* RbAg2AsS4 in I222: r²SCAN+rVV10 V_zz at the As nucleus -1.02 ×10²¹ V/m², quadrupole asymmetry parameter for arsenic 0.75, As quadrupolar coupling constant C_Q (absolute value) 7.65 MHz, position of the highest-frequency peak in the arsenic NQR spectrum 4.17 MHz, V_zz at the S nucleus 20.6 ×10²¹ V/m², quadrupole asymmetry parameter for sulfur 0.54
* La5ZnIn4 in P4/mmm: r2SCAN B 49.6 GPa
* rhombohedral CaZn9In2 in R-3m: r2SCAN interband imaginary permittivity ε″ at 0.5 eV 154, interband imaginary permittivity ε″ at 0.75 eV 94, interband imaginary permittivity ε″ at 1 eV 78, interband imaginary permittivity ε″ at 1.25 eV 56, interband imaginary permittivity ε″ at 1.5 eV 47, interband imaginary permittivity ε″ at 2 eV 34
* cubic perovskite LiSrH3: r2SCAN Li–H nearest-neighbor distance 1.90 Å, Sr–H nearest-neighbor distance 2.68 Å
* tetragonal Fe7SnN2 in P4/mmm: r2SCAN interband imaginary permittivity ε″ at 0.5 eV 58, interband imaginary permittivity ε″ at 0.75 eV 50, interband imaginary permittivity ε″ at 1 eV 45, interband imaginary permittivity ε″ at 1.25 eV 39, interband imaginary permittivity ε″ at 1.5 eV 28, interband imaginary permittivity ε″ at 2 eV 23
* monoclinic PrPmIn2Te4 in P2/m: r²SCAN+rVV10 heat of formation -1.2 eV per atom
* orthorhombic CsRb2AlAs2 in Ibam: r²SCAN+rVV10 hole effective mass along the a axis 0.52 m0, hole effective mass along c 0.78 m0, effective mass of holes in the b direction 4.8 m0
* rhombohedral Ra2AsI in R-3m: HSE06 calculated bandgap 1.9 eV
* monoclinic Ba6Sb2PN in P21/c: r²SCAN+rVV10 mean Bader charge on barium atoms 1.26 e, mean Bader charge on antimony atoms -1.89 e, mean Bader charge on phosphorus atoms -1.90 e, mean Bader charge on nitrogen atoms -1.90 e
* monoclinic Fe3GeC in C2/c: r2SCAN avg. Bader vol. (Fe) 10.3 Å³, avg. Bader vol. (Ge) 16.0 Å³, avg. Bader vol. (C) 9.1 Å³
* cubic LiMgPdSb in F-43m: r2SCAN 4d-projected local density of states at the Fermi level per eV per palladium atom 0.091, 5s-projected local density of states at the Fermi level per eV per antimony atom 0.034, 5p-projected local density of states at the Fermi level per eV per antimony atom 0.094
* ScNiAl3 in Pnma: r2SCAN V/N 16 Å³/atom
* monoclinic RaSrHfZrO6 in P21/m: r2SCAN V/N 15 Å³/atom
* orthorhombic Ba2MgAu3 in Fmmm: r2SCAN reflectivity at 450 nm 38 %, reflectivity at 550 nm 56 %, reflectivity at 633 nm 59 %, reflectivity at 650 nm 59 %
* LaPdGeP in P4/nmm: r2SCAN ħω_p 3.75 eV, rms electron group velocity at E_F 5.21 ×10⁵ m/s, ρ_0 × λ 18.7 ×10⁻¹⁶ Ω m², minimum plasma frequency 2.14 eV, max. plasma freq. 4.34 eV, electrical resistivity times electron mean free path (ρ·λ) for transport along the best axis 14.0 ×10⁻¹⁶ Ω m²
* tetragonal Ag6GaSn in P4/mmm: r2SCAN L* (CIELAB colour) 91, a* 2, b* 20, chroma in the CIE L*a*b* colour space 20
* triclinic C14H11NO2 in P-1: HSE06 calculated minimum direct band gap 3.61 eV, calculated E_g^SOC 3.56 eV
* monoclinic EuPO4 in P21/c: r2SCAN electron effective mass for density of states calculations 14 m0, effective density of states for electrons at room temperature 1.4e+21 per cm³, separation between the lowest conduction band and the next one of the same spin 0.00 eV, energy offset to the CBM of the other spin channel 3.98 eV, effective mass (holes) 6.3 m0, hole DOS mass m_dh 5.7 m0
* trigonal KFeAlH6 in P312: HSE06 calculated bandgap 3.5 eV
* monoclinic C4H4N2 in P21/c: r²SCAN+rVV10 V/N 9 Å³/atom; vs lab value: volume 10.66 Å³/atom (315 K, diffraction)
* orthorhombic TiNiSn in Pnma: r2SCAN bare conduction-electron plasma energy E_p 2.10 eV, minimum principal-axis bare plasma energy ħω_p,min 1.92 eV, energy of the lowest-lying plasmon 16.02 eV, solar energy absorption of an opaque layer 49 %, visible light transmittance of a 10 nm film 28 %, spectral width of the hyperbolic regime 0.00 eV
* Y8AuAs3Te4 in R-3m: r²SCAN+rVV10 mean Bader charge on yttrium atoms 1.74 e, mean Bader charge on gold atoms -2.25 e, mean Bader charge on arsenic atoms -1.97 e, mean Bader charge on tellurium atoms -1.44 e
* Ti2S in Pnma: r2SCAN interband imaginary permittivity ε″ at 0.5 eV 65, interband imaginary permittivity ε″ at 0.75 eV 58, interband imaginary permittivity ε″ at 1 eV 42, interband imaginary permittivity ε″ at 1.25 eV 37, interband imaginary permittivity ε″ at 1.5 eV 32, interband imaginary permittivity ε″ at 2 eV 23
* tetragonal LaSnOSe2 in P4/nmm: r²SCAN+rVV10 V/N 24 Å³/atom